First-principles data

Q: What does DFT (PBEsol) give for Ge₂BiSbTe₅ (Cm)?
A: The mean distance from Bi to its 6 nearest neighbours is 3.081 Å and the mean distance from Sb to its 6 nearest neighbours is 3.045 Å.

Task: estimate the DFT (PBEsol) result for Mg_In (site 2 of 3) in InAlPAs (Pm) (sublattice concentration 1/6).
Answer: substitution energy 0.11 eV

Task: estimate the PBEsol+D3(BJ) result for the (110) surface of zinc-blende GaSb (F-43m) (6.5 Å film).
Answer: electron affinity 4.46 eV
As measured, the (110) surface of GaSb (F-43m) has an electron affinity of 4.06 eV (single crystal, (110) face, photoelectric threshold minus gap).

Task: estimate the DFT (PBE) result for the (10-10) surface of InScS3 (P63/mmc) (3.6 Å film).
Answer: surface energy 0.36 J/m²

Task: estimate the SevenNet-0+D3(BJ) (machine-learned potential) result for ferroelectric LiTaO₃.
Answer: volume 10.6 Å³ per atom
In experiments on it, the volume is 10.57 Å³/atom (293 K, diffraction).

Task: estimate the DFT (PBE) result for Zr substituting for Hf in Hf3NbN4 (Pm-3m) (1 in 12).
Answer: density of states within about 0.4 eV of the Fermi level 0.390 states/eV per atom

Task: estimate the DFT (PBEsol) result for GeSiO₄ (Pmn2₁).
Answer: electron effective mass 0.37 electron masses

Q: What does PBE+D3 give for 2H-GaAs?
A: The theoretical band gap is 0.34 eV.
As measured, GaAs (F-43m) has a band gap of 1.42 eV (300 K).